r²SCAN+rVV10 shifted to the HSE06 gap gives LiAg2Br3 (Cc, No. 9) a long-wavelength index of refraction of 1.87, a high-frequency dielectric constant of 3.50, a refractive index at 589 nm of 1.92, a long-wavelength birefringence of 0.017, a Δn(589 nm) of 0.020 and an Abbe value of 21.
r2SCAN predicts that Mo2Cr (P-3m1) has a bare conduction-electron plasma energy Ep of 5.05 eV, a lowest principal unscreened plasma frequency of 4.93 eV, a lowest plasmon energy ħω_pl of 10.72 eV, a localized surface plasmon resonance quality factor −ε1/ε2 at 633 nm of 0.07, an αs (opaque sample) of 37 % and a visible light transmission (VLT) through a 10 nm film of 11 %.
r2SCAN predicts that La2Pt6AlB (I4mm, No. 107) (remark: metallic, and in good metals electrons carry most of the heat) has a bulk modulus divided by modulus of rigidity of 2.88, a longitudinal wave velocity of 4.02 km s⁻¹, a S-wave velocity VS of 1.96 km s⁻¹, a mean sound velocity vm of 2.20 km s⁻¹, a T_Debye of 249 K and a minimum lattice thermal conductivity of 0.64 W m-1 K-1.
r2SCAN gives La2PtZn3 (Pmm2, No. 25) a plasma frequency of 3.52 eV, an rms Fermi velocity ⟨v_F²⟩^(1/2) of 4.14 ×10⁵ m/s, a λ × ρ0 of 18.1 ×10⁻¹⁶ Ω m², a lowest plasma frequency ωp of 2.88 eV, a maximum plasma energy ħω_p of 3.90 eV and a resistivity–mean free path product along the best axis of 14.3 ×10⁻¹⁶ Ω m².
r2SCAN gives LaNi4Sb2 (P42/mnm, No. 136) an average Bader volume of La of 20.8 Å^3, an average Bader volume of Ni of 13.5 Å^3 and an average Bader volume of Sb of 22.5 Å^3.
r2SCAN predicts that ThRu2Si2 (I4/mmm) has a principal EFG component Vzz at the Th site of -35.1 ×10²¹ V/m², a thorium electric field gradient (EFG) asymmetry parameter of 0.00, a Th quadrupolar coupling magnitude of 2643 MHz, a highest NQR transition frequency for Th of 793 MHz, a principal EFG component Vzz at the Ru site of 2.45 ×10²¹ V/m² and a ruthenium electric field gradient (EFG) asymmetry parameter of 0.00.
r2SCAN gives Ba2PdCrO6 (P-3m1, No. 164) an effective mass of electrons of 2.10 m_0.
r2SCAN predicts that NiCu12Au3 (P4/mmm, No. 123) has a bare conduction-electron plasma energy Ep of 6.33 eV, a lowest principal unscreened plasma frequency of 6.20 eV, a localized surface plasmon resonance quality factor −ε1/ε2 at 633 nm of 1.0, an αs (opaque sample) of 24 %, a visible light transmission (VLT) through a 10 nm film of 34 % and a width of the hyperbolic frequency range of 0.00 eV.
r²SCAN+rVV10 gives C12H14N2S6 (P-1, No. 2) a K0 of 12 GPa.
r2SCAN gives GdBN2 (R-3c, No. 167) an E_hull of 0.0 meV atom⁻¹, a cohesive energy of 6.54 eV atom⁻¹ and a D_calc of 7.09 g/cm³. As measured, GdBN2 (R-3c) has a density of 7.06 g/cm³ (rhombohedral, X-ray density, X-ray diffraction).
r²SCAN+U predicts that MnTe6O13 (R-3, No. 148) has a principal EFG component Vzz at the Mn site of 0.54 ×10²¹ V/m², a manganese electric field gradient (EFG) asymmetry parameter of 0.00, a Mn quadrupolar coupling magnitude of 4.29 MHz and a highest NQR transition frequency for Mn of 1.29 MHz.
r2SCAN predicts that Pd6Ag2S (Fm-3m) has a Pd 4d projected DOS at the Fermi level (states/eV per Pd atom) of 0.28, an Ag 4d projected DOS at the Fermi level (states/eV per Ag atom) of 0.024 and a S 3p projected DOS at the Fermi level (states/eV per S atom) of 0.40.
r²SCAN+rVV10 predicts that ReP2H8Br6 (Fm-3m, No. 225) has a closest P–H contact distance of 1.40 Å and a closest Re–Br contact distance of 2.52 Å.
r²SCAN+U gives NaMoH2F8 (Cccm) an effective electron mass in the a direction of 42 m_0.
r2SCAN gives La2Ir4GaSn3 (P-4m2, No. 115) a Ga 4s orbital occupancy per atom of 1.2, an EF-referenced center of mass of the occupied Ga 4s partial DOS of -6.61 eV, a Ga 4p orbital occupancy per atom of 2.0, an EF-referenced center of mass of the occupied Ga 4p partial DOS of -3.30 eV, a Sn 5s orbital occupancy per atom of 1.3 and an EF-referenced center of mass of the occupied Sn 5s partial DOS of -8.16 eV.
r2SCAN gives CaCoIr2Ga4 (R-3m) an average QTAIM charge of Ca of 1.42 e, an average QTAIM charge of Co of 0.04 e, an average QTAIM charge of Ir of -1.44 e and an average QTAIM charge of Ga of 0.35 e.
r²SCAN+U gives InGaNpCl6 (P42nm, No. 102) an In 5s orbital occupancy per atom of 1.9, a DOS-weighted average of E − E_VBM over occupied In 5s states of -1.98 eV, an In 5p orbital occupancy per atom of 0.7, a Ga 4s orbital occupancy per atom of 1.9, a DOS-weighted average of E − E_VBM over occupied Ga 4s states of -3.00 eV and a Ga 4p orbital occupancy per atom of 0.7.
r2SCAN predicts that ErCu4Au (F-43m, No. 216) has a plasma frequency of 3.71 eV, an rms Fermi velocity ⟨v_F²⟩^(1/2) of 3.69 ×10⁵ m/s and a λ × ρ0 of 15.5 ×10⁻¹⁶ Ω m².
r2SCAN predicts that Ba3Al2Ge4 (C2/m, No. 12) has a principal EFG component Vzz at the Al site of 1.44 ×10²¹ V/m², an aluminum electric field gradient (EFG) asymmetry parameter of 0.91, an Al quadrupolar coupling magnitude of 5.11 MHz and a highest NQR transition frequency for Al of 1.37 MHz.
r²SCAN shifted to the HSE06 gap gives ThTiO4 (I41/amd, No. 141) a long-wavelength index of refraction of 1.99, a high-frequency dielectric constant of 3.94, a refractive index at 589 nm of 2.02, a long-wavelength birefringence of 0.149, a Δn(589 nm) of 0.160 and an Abbe value of 37.
r²SCAN+rVV10 predicts that KAg3HfS4 (P-43m, No. 215) has an effective mass of electrons of 0.35 m_0.
r2SCAN gives Sr2Cu2CoO2S2 (I4/mmm) a maximum spin moment within an atomic sphere of 2.36 μB. When it is measured, the ordered moment is 3.81 μB (for Co, powder neutron diffraction).
r2SCAN predicts that K3In3RhO8 (R-3m, No. 166) has a density-of-states mass of conduction electrons of 1.4 m_0, an effective DOS Nc (T = 300 K) of 4.2e+19 cm^-3, a gap to the next-higher conduction band in the same spin channel of 2.32 eV, an energy separation to the opposite-spin conduction band minimum of 1.98 eV, an effective mass of a hole (m*h) of 5.6 m_0 and a valence band DOS mass of 5.0 m_0.
r²SCAN+U+rVV10 predicts that Cs2MoSCl5 (I4mm, No. 107) has a Mo quadrupolar coupling magnitude of 0.652 MHz, a highest NQR transition frequency for Mo of 0.196 MHz, a principal EFG component Vzz at the S site of -9.43 ×10²¹ V/m², a sulfur electric field gradient (EFG) asymmetry parameter of 0.01, a S quadrupolar coupling magnitude of 15.8 MHz and a highest NQR transition frequency for S of 7.91 MHz.